Task: estimate the r²SCAN+rVV10 result for TiRhNi2 in I4/mmm.
Answer: cell volume per atom 12 A^3/atom

Q: What does GGA-PBEsol give for monoclinic Mg2ScPd2 in C2/m, No. 12 (+1.6% uniaxial strain parallel to [001]) (remark: without LO-TO splitting)?
A: The top zone-centre optical mode is 283 cm^-1.

Task: estimate the GGA-PBEsol result for rhombohedral antimony in R-3m, No. 166 ((11-20) plane strained biaxially by -1%).
Answer: cell volume per atom 29 A^3/atom
As measured, unstrained Sb (R-3m) has a volume of 30.14 Å³/atom (diffraction).

Q: What does HSE06 hybrid DFT give for tetragonal CaNiSiGe2 in I4mm, No. 107?
A: The calculated energy gap is 0.0 eV.

Q: What does GGA-PBEsol give for monoclinic NaLiZnSiSe4 in Pc, No. 7 (remark: doubtful)?
A: The hole eff. mass (directional harmonic avg.) is 1.371 m_0.

Task: estimate the GGA-PBEsol result for trigonal KNaAsH in P3m1, No. 156.
Answer: bulk modulus B_0 17 GPa

Q: What does r2SCAN meta-GGA give for monoclinic CdSnS2 in C2/m, No. 12 (ε_biax = +2.4% in the (001) plane, all other strains zero)?
A: The lowest ω_opt(Γ) (< 0 if imaginary) is -62.90 cm^-1.

Task: estimate the WC result for MoRh2 in Immm.
Answer: density of states within about 0.2 eV of the Fermi energy 1.095 states/eV per atom and average Fermi velocity 3.809 10⁵ m/s

Task: estimate the r2SCAN meta-GGA result for monoclinic HfTiS2Se2 in C2/m, No. 12 (remark: doubtful: it includes the strain energy of another functional's geometry).
Answer: formation energy -1.5 eV atom⁻¹

Q: What does r2SCAN meta-GGA give for tetragonal CaZnMo2O8 in I-4, No. 82 (remark: doubtful: the cell and its end members may not have kept one structure)?
A: The energy of mixing ΔE_mix (reference states: CaMoO4 and ZnMoO4, both in space group I41/a) is 33.18 meV atom⁻¹.

Task: estimate the HSE12 result for hexagonal Ti4AlC2Se in P-6m2, No. 187.
Answer: calculated energy gap 0.0 eV

Task: estimate the GW (G0W0 from PBEsol) result for wurtzite boron nitride (uniaxially strained by -4.5% along [11-20], zero transverse strain).
Answer: calculated energy gap 6.3 eV
Experiment gives unstrained BN (hexagonal (α-BN), P63/mmc) a band gap of 6.0 eV (approximate).